Calculated properties

Q: What does GGA-PBEsol give for Ba2NiO6Te in Fm-3m (remark: not the ground state)?
A: The ΔH_f is -1.87 eV/atom.

Q: What does PBEsol+DMFT give for LaNiSc2 in P4/mmm?
A: The largest long-lived d-shell local moment in the paramagnetic state is 0.076 μ_B, the maximum short-time (τ = 0) d-shell moment is 1.025 μ_B and the quasiparticle mass enhancement is 1.055.

Q: What does r²SCAN give for F6LiSrZn in P312 ((0001) in-plane biaxial strain of +1.5%)?
A: The density of states N(E) averaged over approximately E_F ± 0.2 eV is 1.052 states/eV per atom, the strain-induced change in total energy is 1.583 meV per atom and the ⟨σ_∥⟩ (tension positive) is 1.203 GPa.

Q: What does evGW0@PBEsol give for C6GeSi5 in P3m1?
A: The computed band gap E_g is 2.56 eV.

Task: estimate the GGA-PBEsol result for Mg4OP2 in I4/mmm.
Answer: mean atomic volume 15.4 Å^3/atom

Task: estimate the optB88-vdW result for Al3RhRu2 in P4/mmm.
Answer: mean atomic volume 13.5 Å^3/atom

Q: What does N12 give for AlGaPtRu in F-43m?
A: The softest optical mode frequency at q = 0 (negative if unstable) is 142.3 1/cm.

Q: What does r²SCAN give for Mo3N4W in P-3m1?
A: The phonon-limited in-plane resistivity ρ_ab at room temperature is 13.07 μΩ-cm, the e-ph resistivity at room temperature (I ∥ c) is 64.87 μΩ-cm, the dimensionless electron–phonon coupling λ_el-ph is 0.730 and the electron mean free path at room temperature is 4.801 nm.

Task: estimate the rev-vdW-DF2 result for TiTaSb in I4/mmm.
Answer: density of states N(E) averaged over approximately E_F ± 0.2 eV 0.629 states/eV per atom

Task: estimate the r2SCAN+rVV10 result for Pt5V in P4/mmm.
Answer: density of states N(E) averaged over approximately E_F ± 0.2 eV 1.116 states/eV per atom

Task: estimate the GGA-PBEsol result for AlGeSc in Cmcm.
Answer: mean atomic volume 17.6 Å^3/atom

Q: What does GGA-PBEsol give for FeB2 in Pnma (at 15 GPa)?
A: The mean atomic volume is 6.7 Å^3/atom.
As measured, FeB2 (P6/mmm) at ambient pressure has a volume of 8.12 Å³/atom (diffraction).

Task: estimate the GGA-PBEsol result for Au3BiSbSn in Cmcm.
Answer: density of states N(E) averaged over approximately E_F ± 0.4 eV 0.451 states/eV per atom, Hill-averaged shear modulus G_H 19.22 GPa, Young's modulus E in the Hill approximation 53.70 GPa, highest Γ-point phonon frequency of the simulation cell 136.3 1/cm, Voigt-Reuss-Hill Poisson ratio ν_VRH 0.397 and longitudinal wave speed c_L in a polycrystal 3.030 km/s

Task: estimate the GGA-PBEsol result for AgNbO3 in R-3c.
Answer: bulk modulus B 193 GPa

Q: What does rSCAN give for MgBeSn2As4 in I-4?
A: The mean atomic volume is 24.8 Å^3/atom.

Task: estimate the r2SCAN+D3(BJ)-ATM result for MgS4Zn3 in Pm (remark: without LO-TO splitting).
Answer: maximum zone-center phonon frequency (no LO-TO splitting) 377 1/cm